Calculated properties

Q: What does r²SCAN+rVV10 give for monoclinic NbCrP3 (C2/m)?
A: The mean atomic volume is 15.3 A^3/atom.

Task: estimate the r²SCAN result for orthorhombic SrCu2RhN3 (Pmm2).
Answer: mean atomic volume 15.0 A^3/atom

Q: What does r²SCAN give for cubic La12Fe6Sb (Im-3)?
A: The mean atomic volume is 28.9 A^3/atom.

Task: estimate the r²SCAN+rVV10 result for monoclinic Au2HfS3 (C2/m).
Answer: mean atomic volume 23.1 A^3/atom

Q: What does r²SCAN+rVV10 give for monoclinic Bi2Mg8Te5 (C2)?
A: The mean atomic volume is 32.8 A^3/atom.

Task: estimate the r²SCAN result for tetragonal NbPt3Si (P4/mbm).
Answer: mean atomic volume 15.8 A^3/atom

Q: What does r²SCAN give for tetragonal Mn3Sb2 (P4_2/mcm)?
A: The mean atomic volume is 25.0 A^3/atom.

Q: What does r²SCAN give for orthorhombic La2SnBi (Cmcm)?
A: The mean atomic volume is 34.9 A^3/atom.

Q: What does r²SCAN+rVV10 give for monoclinic In2AlAsP2 (P2)?
A: The mean atomic volume is 24.4 A^3/atom.

Task: estimate the r²SCAN result for orthorhombic ScNbO3 (Pca2_1).
Answer: mean atomic volume 11.4 A^3/atom

Q: What does r²SCAN give for Ta2RuAu (P4/nmm)?
A: The mean atomic volume is 16.8 A^3/atom.

Task: estimate the r²SCAN result for orthorhombic AuF2 (Immm).
Answer: mean atomic volume 16.3 A^3/atom

Q: What does r²SCAN give for trigonal PtRh3Te8 (P-3m1)?
A: The mean atomic volume is 24.9 A^3/atom.

Q: What does r²SCAN give for orthorhombic CoNi2In5 (C222)?
A: The mean atomic volume is 18.1 A^3/atom.

Task: estimate the r²SCAN+rVV10 result for orthorhombic BaSnNbN3 (Pna2_1).
Answer: mean atomic volume 19.0 A^3/atom

Q: What does r²SCAN give for orthorhombic LaScHfO5 (Pna2_1)?
A: The mean atomic volume is 12.3 A^3/atom.

Task: estimate the r²SCAN+U+rVV10 result for monoclinic PbTiO2 (C2/m).
Answer: mean atomic volume 16.4 A^3/atom

Q: What does r²SCAN+U+rVV10 give for tetragonal NiCrF7 (I4/m)?
A: The mean atomic volume is 11.6 A^3/atom.

Q: What does r²SCAN give for orthorhombic SrCuO (Cmcm)?
A: The mean atomic volume is 15.4 A^3/atom.

Task: estimate the r²SCAN result for L12 Pt3Sn (Pm-3m).
Answer: mean atomic volume 16.3 A^3/atom
In the lab, it shows a volume of 16.00 Å³/atom (diffraction).

Task: estimate the r²SCAN result for HoGaAl (C2/m) (no spin).
Answer: mean atomic volume 20.1 A^3/atom

Q: What does r²SCAN+U give for monoclinic Cu3VO3 (C2/m)?
A: The mean atomic volume is 11.0 A^3/atom.

Q: What does r²SCAN+rVV10 give for monoclinic SnN2O6 (P2_1)?
A: The mean atomic volume is 12.3 A^3/atom.

Q: What does r²SCAN give for tetragonal LaVMn2 (P4/nmm)?
A: The mean atomic volume is 19.4 A^3/atom.

Task: estimate the r²SCAN+rVV10 result for tetragonal Cr2SiBi (P4/nmm).
Answer: mean atomic volume 17.4 A^3/atom

Q: What does r²SCAN+rVV10 give for rhombohedral Y2MnTe4 (R-3m)?
A: The mean atomic volume is 31.6 A^3/atom.

Q: What does r²SCAN give for Mn4GaGe (P2/m)?
A: The mean atomic volume is 14.4 A^3/atom.

Task: estimate the HSEsol result for Cs2Cd5Te6 (P-4m2).
Answer: mean atomic volume 37.9 A^3/atom

Task: estimate the r²SCAN result for monoclinic Ag3RhHfO5 (Cc).
Answer: mean atomic volume 13.9 A^3/atom

Q: What does r²SCAN give for orthorhombic V8Cr4CoNi3 (Cmmm)?
A: The mean atomic volume is 12.3 A^3/atom.

Task: estimate the rev-vdW-DF2 result for Zr2NI2 (P-3m1).
Answer: mean atomic volume 22.3 A^3/atom

Q: What does r²SCAN give for B (C2) (no spin)?
A: The mean atomic volume is 7.5 A^3/atom.
When B (R-3m) is measured, the volume is 7.87 Å³/atom (diffraction).